DFT results

HfZrO3Se in Pmm2; vdW-DF-C09 (remark: doubtful); hole conductivity effective mass (directional harmonic mean): 0.929 m₀
ordered Sn0.5Ge2.5N4 in R-3m, 2 GPa; HSE06@PBE; calculated band gap: 2.87 eV
GeSi2O6 in C222, (010) biaxial strain, ε = -1.6%; GGA-PBEsol; volume per atom: 14.7 A^3/atom
CdAlS2Cl in P2/m, at the lattice parameters of CdScS2Cl; r²SCAN (remark: doubtful); hole conductivity effective mass (directional harmonic mean): 1.171 m₀
c-TiS2, (001) biaxial strain, ε = +0.75%; PET-OMAD-S+D3(BJ) (machine-learned potential) (remark: without LO-TO splitting); highest Γ-point phonon frequency: 383 cm-1
Fe3PtB2 in Fmm2; GGA-PBEsol; net magnetic moment μ: 1.05 μB/atom
Ta2Nb3C5 in R-3m; PET-OMAD-S (machine-learned potential); incompressibility: 285 GPa
BaCO3 in Pnma; PBE0; calculated band gap: 7.08 eV
InGaPSb in Pmm2; SevenNet-l3i5 (machine-learned potential); volume per atom: 28.0 A^3/atom
Cs2PtCl6 in Fm-3m, -1.5% axial strain in the [001] direction; GGA-PBE; E(ε) − E(0): 0.251 meV atom⁻¹; uniaxial stress σ (positive in tension): -0.161 GPa
BaTiTe2H2 in Pmm2, (100)-plane biaxial strain: +2.25%, cell clamped out of plane; GGA-PBE; E(ε) − E(0): 8.443 meV atom⁻¹; mean in-plane stress (negative in compression): 2.867 GPa
SnSi3CGe3 in Pmm2; r²SCAN; longest Sn bond length in the first coordination shell: 2.571 angstrom
zinc-blende GeC in F-43m; LDA; hole conductivity effective mass (directional harmonic mean): 0.346 m₀
Sb2Se3 in C2/m; rev-vdW-DF2; volume per atom: 27.2 A^3/atom [experiment: Sb2Se3 (Pnma): volume = 26.92 Å³/atom (diffraction)]
Ba4SrZr5O15 in Cmmm, (001) biaxial strain, ε = +2.25%; GGA-PBE (remark: doubtful); E(ε) − E(0): 14.57 meV atom⁻¹
perovskite MgGeO3, (001) biaxial strain, ε = +0.5%; GGA-PBEsol; E(ε) − E(0): 0.503 meV atom⁻¹; mean in-plane stress (negative in compression): 2.056 GPa
TaSi4C5 in P3m1; r²SCAN; formation energy per atom: -0.18 eV/atom
312 MAX phase Ti3C2Ge, (0001) biaxial strain, ε = +0.75%; GGA-PBEsol; ε⊥ (normal to the (0001) plane): -0.418 %
ordered SnS0.125Te0.875 in Pmmm; revTPSS (remark: doubtful: it includes the strain energy of another functional's geometry); formation energy per atom: -0.33 eV/atom
CaCoO2 in P4/mmm, -0.8% uniaxial strain along [100]; GGA-PBE; c-axis lattice parameter: 3.241 angstrom; mass density: 4.623 g cm⁻³; mean distance to the closest neighbouring atom: 2.049 angstrom; smallest first-neighbour distance of calcium: 2.492 angstrom; longest Ca bond length in the first coordination shell: 2.510 angstrom; mean transverse strain ε_trans: 0.285 %
LaReFeSi2 in Imma; GGA-PBE; largest single-site spin moment (m_max): 0.330 μ_B
Nb2CrSe4 in C2/m, +2% axial strain in the [100] direction; SevenNet-0 (machine-learned potential); E(ε) − E(0): 1.937 meV atom⁻¹; uniaxial stress σ (positive in tension): 1.669 GPa
ScCu2InO4 in P-3m1; GGA-PBEsol; calculated smallest direct gap: 0.881 eV
Pb6CdZnSe8 in P2/m, (001)-plane biaxial strain: +3%, cell clamped out of plane; PET-OMAD-S (machine-learned potential); E(ε) − E(0): 15.01 meV atom⁻¹; mean in-plane stress (negative in compression): 2.784 GPa
Co2NiAl in P-6m2; GGA-PBE; ⟨vF⟩: 1.920 10⁵ m/s; spin polarization near the Fermi level: -63.70 %; largest single-site spin moment (m_max): 1.377 μ_B; direction-averaged ωp: 4.753 eV; in-plane Drude plasma frequency: 4.856 eV; Drude plasma frequency for light polarized along c: 4.541 eV
ZrLi in P4/nmm; r²SCAN+rVV10; DOS within ~0.2 eV of EF: 0.601 states/eV per atom; ⟨vF⟩: 2.981 10⁵ m/s
BaSrCuO3 in Imm2; SevenNet-l3i5 (machine-learned potential); volume per atom: 16.3 A^3/atom
rorisite (CaFCl), (100) biaxial strain, ε = +1.2%; GGA-PBE; conduction-band effective mass: 0.73 m₀
GeSb2Te4, sheet; GGA-PBE (remark: without LO-TO splitting); highest Γ-point phonon frequency: 168 cm-1
bronze-phase TiO2; GGA-PBE; volume per atom: 12.2 A^3/atom [experiment: TiO2 (P42/mnm): volume = 10.40 Å³/atom (diffraction)]
Cu2SnBi in P-6m2; PET-OMat-S (machine-learned potential); lowest zone-centre optic mode frequency (negative when imaginary): 80.20 cm-1
LaTaO4 in P2/c, -1% uniaxial strain along [001]; r²SCAN; cell length a: 5.335 angstrom; unit-cell edge length b: 5.745 angstrom; c-axis lattice parameter: 5.425 angstrom; mass density: 7.716 g cm⁻³; mean distance to the closest neighbouring atom: 2.001 angstrom; smallest first-neighbour distance of tantalum: 1.869 angstrom